1. Mg3InN3 [P4/mmm]: PBEsol lowest zone-center optical phonon frequency (negative if imaginary) 98.82 cm^-1
2. cubic NaPd2 intermetallic [Fd-3m, no. 227]: r2SCAN+SOC E_f -0.18 eV/atom
3. VFeSb [P63/mmc]: optB86b-vdW (remark: doubtful) net magnetic moment μ 0.15 μ_B/atom
4. La2Cl3I3 [P-6]: LDA harmonic mean of the directional hole effective masses 0.731 m_0
5. tetragonal Sr2Fe2OS2F2 [I4/mmm, no. 139]: r2SCAN (remark: without LO-TO splitting) highest Γ-point phonon frequency 516 cm^-1
6. orthorhombic Hf2Zr2CN3 [Pmmm, no. 47]: LDA (remark: doubtful: it includes the strain energy of another functional's geometry) E_f -1.94 eV/atom
7. ScAgCuIn [F-43m]: SCAN cell volume per atom 17.4 Å3/atom
8. γ′-trinickel aluminide [Pm-3m, no. 221], +0.8% biaxial strain in the (001) plane: WC net magnetic moment μ 0.10 μ_B/atom [experimental value: unstrained Ni3Al (L12, Pm-3m): saturation moment per atom 0.0575 μB]
9. cubic potassium thallium bromide (KTl3Br4) [Pm-3m, no. 221]: PBEsol effective mass of electrons 0.29 m_0
10. rhombohedral scandium calcium tin oxide (Sc2CaSnO6) [R3, no. 146]: PBEsol ε(0) 15.7
11. trigonal titanium oxide (Ti6O) [P-31m, no. 162], -2% biaxial strain in the (11-20) plane: SevenNet-l3i5 (machine-learned potential) (remark: without LO-TO splitting) highest Γ-point phonon frequency 435 cm^-1
12. coloradoite (mercury telluride): PBEsol cell volume per atom 34.6 Å3/atom [experimental value: volume 34.01 Å³/atom (diffraction)]
13. orthorhombic Ti5Ru intermetallic [Cmmm, no. 65]: r2SCAN electronic DOS in a window of about ±0.2 eV centered on the Fermi energy 1.115 states/eV per atom
14. RbNiBiF6 [P3]: r2SCAN E_f -2.55 eV/atom
15. rhombohedral LiN3 (lithium azide) [R-3m, no. 166]: r2SCAN+D4 computed energy band gap 3.99 eV
16. Cs4AuIBrCl [P2/m]: r2SCAN (remark: doubtful) effective mass of electrons 0.68 m_0
17. trigonal yttrium scandium aluminum nitride (YScAlN3) [P3m1, no. 156], -1.6% uniaxial strain along [1-100]: LDA computed energy band gap 0.23 eV
18. zinc-blende BP [F-43m]: r2SCAN lattice parameter along the a axis 4.537 angstrom, mass per unit volume 2.973 g/cm³, mean NN distance 1.964 angstrom, shortest distance between boron and a neighbouring atom 1.964 angstrom [experimental value: a = 4.538 Å (zinc blende, single crystal, 100 K, single-crystal XRD), density 2.97 g/cm³ (cubic, theoretical density)]
19. rhombohedral Cd2Be2S3Se [R3m, no. 160]: r2SCAN effective mass of electrons 0.25 m_0
20. tetragonal KNbO3 (potassium niobate) [P4mm, no. 99], -1.5% uniaxial strain along [001]: r2SCAN (remark: without LO-TO splitting) highest Γ-point phonon frequency 592 cm^-1 [experimental value: unstrained KNbO3 (orthorhombic perovskite, Amm2): highest zone-centre phonon 600 cm⁻¹ (ceramic, 300 K, Raman)]
21. wurtzite ZnS [P63mc]: PBEsol cell volume per atom 19.2 Å3/atom [experimental value: volume 19.81 Å³/atom (diffraction)]
22. rhombohedral MgAl2SiO6 [R-3, no. 148]: r2SCAN+D3(BJ) cell volume per atom 8.8 Å3/atom
23. rhombohedral Rh4Sb3AsSe4 [R3, no. 146]: r2SCAN cell volume per atom 19.5 Å3/atom
24. orthorhombic Ca2Au4ZnGaIn2 [C222, no. 21]: MACE-MPA-0 (machine-learned potential) lowest zone-center optical phonon frequency (negative if imaginary) 27.93 cm^-1